Computed values

When bismuth titanate (C2/m) (at 12 GPa) is calculated with PET-MAD-S 1.6 (machine-learned potential), the volume is 12 Å³ per atom. In the lab, Bi4Ti3O12 (Fmmm) at ambient pressure shows a volume of 12.97 Å³/atom (diffraction).

When Br6CeLa (P-6) (+1% uniaxial strain along [11-20]) is calculated with DFT (PBE), the volume is 32 Å³ per atom.

When Al2PAs (R3m) (+2% biaxial strain in the (0001) plane) is calculated with DFT (PBEsol), the volume is 22 Å³ per atom.

We ran rev-vdW-DF2 on Nb2Se5Te3W2 (P3m1) (+0.5% biaxial strain in the (0001) plane) and found that its volume is 23 Å³ per atom.

When C6Fe21K2 (Fm-3m) is calculated with DFT (PBE), the volume is 11 Å³ per atom.

We ran PET-OMat-S (machine-learned potential) on Ag3Au (Pmmn) (+1.2% uniaxial strain along [010]) and found that its volume is 18 Å³ per atom.

When GeO2SnTe2 (Cmmm) is calculated with DFT (PBE), the volume is 22 Å³ per atom.

When Al2CoCu2 (R3m) (-1% biaxial strain in the (0001) plane) is calculated with DFT (PBE), the volume is 13 Å³ per atom.

We ran rSCAN on GeSiTi2 (P-6m2) (+2% biaxial strain in the (11-20) plane) and found that its volume is 18 Å³ per atom.

We ran DFT (PBEsol) on BaO9Sr2Ti3 (P4/mmm) and found that its volume is 12 Å³ per atom.

We ran PBE+U on GdNi4Pb2 (I4/mcm) and found that its volume is 17 Å³ per atom.

When CaCd2 (P6/mmm) is calculated with DFT (PBE), the volume is 27 Å³ per atom.

We ran revPBE on AuBiNi2 (Fm-3m) and found that its volume is 16 Å³ per atom.

We ran DFT (PBEsol) on TaNbI8 (P422) and found that its volume is 44 Å³ per atom.

When CdO4Zn3 (P3m1) is calculated with DFT (LDA), the volume is 12 Å³ per atom.

We ran optB88-vdW on 1T-niobium diselenide (P-3m1) and found that its volume is 23 Å³ per atom. Measurements on NbSe2 (P-6m2) find a volume of 21.56 Å³/atom (diffraction).

We ran DFT (PBE) on GeSiV6 (Pm-3) (+2.4% uniaxial strain along [001]) and found that its volume is 13 Å³ per atom.

We ran DFT (PBE) on Pd3NiSi4 (R3) and found that its volume is 14 Å³ per atom.

When Cd6S4SeTe (R3) is calculated with Stillinger-Weber (force field), the volume is 27 Å³ per atom.

When AsClInSc (R3m) is calculated with rev-vdW-DF2, the volume is 29 Å³ per atom.

When In3GaP4 (P-4m2) (+0.8% biaxial strain in the (001) plane) is calculated with DFT (PBE), the volume is 25 Å³ per atom.

We ran PBE+D3(BJ) on MgSn3O4 (P4mm) (at 6 GPa) and found that its volume is 15 Å³ per atom.

When In4PAs3 (Cm) is calculated with GFN1-xTB (tight binding), the volume is 28 Å³ per atom.

When C3PbSi2 (P6_3mc) (-1.5% biaxial strain in the (11-20) plane) is calculated with DFT (PBEsol), the volume is 12 Å³ per atom.

We ran DFT (LDA) on CNTiV (R3m) and found that its volume is 9 Å³ per atom.

When P3Sb2Tl (P-6m2) is calculated with r2SCAN+rVV10, the volume is 28 Å³ per atom.

We ran DFT (PBEsol) on hexagonal-diamond Ge (P63/mmc) (-0.75% biaxial strain in the (0001) plane) and found that its volume is 23 Å³ per atom. Experimentally, unstrained Ge (Fd-3m) has a volume of 22.63 Å³/atom (diffraction).

When SnSiO4 (P21) (+1.2% uniaxial strain along [100]) is calculated with rigid-ion Morse (force field) (remark: doubtful: it relaxed to a cell whose proportions differ from the given one's by over 8%), the volume is 15 Å³ per atom.

We ran PET-OMat-S (machine-learned potential) on MgZn2SSe2 (P-3m1) and found that its volume is 19 Å³ per atom.

We ran DFT (PBEsol) on Ge2Ni3Zn3 (Pm) (+1% biaxial strain in the (001) plane) and found that its volume is 13 Å³ per atom.

We ran EAM (force field) on Fe6CoPt5 (P4/mmm) and found that its volume is 13 Å³ per atom.

We ran PET-OMAD-S (machine-learned potential) on CuW (P4/mmm) and found that its volume is 14 Å³ per atom.